Calculated properties

Crystal	Space group	Case	experiment	Functional	Remark	Result
pyrophanite (MnTiO₃)	R3̄	-	highest zone-centre phonon = 684 cm⁻¹ (ilmenite, ceramic, 300 K, Raman spectroscopy)	HSE06+D3	D3 may have made this false; without LO-TO splitting	highest optical phonon frequency at Γ 712 1/cm
Ni3Ti-type TiPd₃	-	-	formation enthalpy = -260 kJ/mol	vdW-DF-cx	-	E_form -0.68 eV/atom
α-AlH₃	-	-	AlH3 (Pnnm): volume = 9.52 Å³/atom (293 K, diffraction)	MS2	-	atomic volume 8.2 A^3/atom
AlB2-type HfB₂	P6/mmm	-	volume = 9.90 Å³/atom (diffraction)	PBE+D3	-	atomic volume 9.7 A^3/atom
orthorhombic CsTmZnTe₃	Cmcm	-	-	PBE+D3	4f levels left out	computed band-gap energy 1.33 eV
vacancy-ordered double perovskite Cs₂TeI₆	-	geometry from r2SCAN plus rVV10 nonlocal correlation	optical gap = 1.59 eV (UV-vis reflectance)	r2SCANh	-	computed band-gap energy 1.86 eV
orthorhombic K₄Nb₂S₁₁	Pca2₁	-	volume = 25.87 Å³/atom (293 K, diffraction)	revTPSS	-	atomic volume 27.0 A^3/atom
monoclinic Ga₄SnS₇	Pc	-	band gap = 3.1 eV (monoclinic)	B3LYP	-	computed band-gap energy 3.36 eV
Cr2O3	R-3c	-	C33 = 362 GPa (eskolaite, 298 K), C44 = 159 GPa (single crystal)	optB88-vdW	-	elastic tensor component C33 331 GPa; elastic tensor component C44 144 GPa; elastic tensor component C66 90.7 GPa
monoclinic Zn₂P₂S₆	C2/m	-	-	GGA-PBE	-	atomic volume 23.4 A^3/atom
NaInSe2	R-3m	-	a = 3.972, c = 20.89 Å (diffraction)	revPBE	-	lattice parameter along the a axis 4.078 Å; c 21.472 Å
cubic K	Im3̄m	-	a = 5.33 Å (bcc)	rVV10	-	lattice parameter along the a axis 5.135 Å
monoclinic Na₂CdGe₂S₆	Cc	structure relaxed at the r²SCAN level	-	QSGW with the vertex	-	computed minimum direct band gap 4.35 eV
orthorhombic Ni₄B₃	-	-	formation enthalpy = -179.1 kJ/mol (orthorhombic, 298 K)	MS2	-	E_form -0.19 eV/atom
tetragonal Ca₁₂Al₁₄O₃₃	I4̄	structure relaxed at the r²SCAN level	Ca12Al14O33 (C12A7 cage structure, I-43d): optical gap = 5.0 eV (approximate value)	GLLB-SC	-	computed band-gap energy 5.64 eV
B2 ScRu	Pm3̄m	-	a = 3.203 Å (experimental lattice constant quoted from earlier work)	GGA-PBEsol	-	lattice parameter along the a axis 3.167 Å
paraelectric SbSI	-	-	a = 8.533, b = 4.104, c = 10.142 Å (powder, 300 K, synchrotron XRD, on the paper's own axes)	BEEF-vdW	-	lattice parameter along the a axis 9.138 Å; lattice parameter b 4.164 Å; c 10.931 Å
Ni2ZrSn	Fm-3m	-	-	RPBE	-	E_form -0.47 eV/atom
A15 V₃Sn	-	-	a = 4.94 Å (powder)	LAK	-	lattice parameter along the a axis 5.115 Å
Ta	Im-3m	-	-	BEEF-vdW	-	net magnetic moment μ 0.00 μB per atom
scheelite-type PbWO₄	-	-	a = 5.44, c = 12.01 Å (tetragonal)	revPBE	-	lattice parameter along the a axis 5.591 Å; c 12.489 Å
AlBr3	P21/c	-	-	r2SCAN0	-	computed minimum direct band gap 6.47 eV
Mn₂SiO₄ olivine	-	-	longitudinal speed of sound = 6.988 km/s (olivine, single crystal, 298 K, Hill average of single-crystal constants, resonance), transverse speed of sound = 3.636 km/s (olivine, single crystal, 298 K, Hill average of single-crystal constants, resonance), Debye temperature = 535.2 K (olivine, single crystal, 298 K, from elastic constants, Hill average of single-crystal constants, resonance)	optB86b-vdW	-	P-wave velocity 6.60 km/s; transverse sound velocity vt 3.25 km/s; Debye temperature θD 478 K
hcp Tm	P63/mmc	-	bulk modulus = 46.2 GPa (hcp)	r²SCAN	-	B0 46 GPa